## CuAu-ordered copper aluminum diselenide
HSE06 results
calculated minimum direct energy gap: 1.91 eV
experiment: CuAlSe2 (I-42d): band gap = 2.67 eV (295 K)

## AlGe8Sb (Imm2)
HSE06 results
calculated minimum direct energy gap: 0.75 eV

## NaCl-type lutetium nitride
HSE06 results
calculated minimum direct energy gap: 1.63 eV
crystallographic density Dx: 11.66 g cm⁻³
energy above the convex hull of competing phases: -668 meV per atom
experiment: smallest direct gap = 1.55 eV (optical absorption edge), density = 11.59 g/cm³ (cubic, theoretical)

## Cs2Hg2ZnSnSb4 (C222)
HSE06 results
calculated minimum direct energy gap: 0.61 eV
calculated electronic band gap Eg with SOC included: 0.42 eV
crystallographic density Dx: 5.67 g cm⁻³
energy above the convex hull of competing phases: 39 meV per atom

## Na2PdH6 (#225)
HSEsol results
calculated minimum direct energy gap: 4.63 eV
crystallographic density Dx: 2.77 g cm⁻³
energy above the convex hull of competing phases: -6 meV per atom

## KNaSnSi3As6 (P-1)
HSE06 results
calculated minimum direct energy gap: 1.39 eV

## NaLuO2 (#166)
HSE06 results
calculated minimum direct energy gap: 5.49 eV
calculated electronic band gap Eg with SOC included: 5.45 eV
crystallographic density Dx: 7.22 g cm⁻³
energy above the convex hull of competing phases: -131 meV per atom

## Sr9Cd4Bi8Te (Pbam)
HSE06 results
calculated minimum direct energy gap: 0.20 eV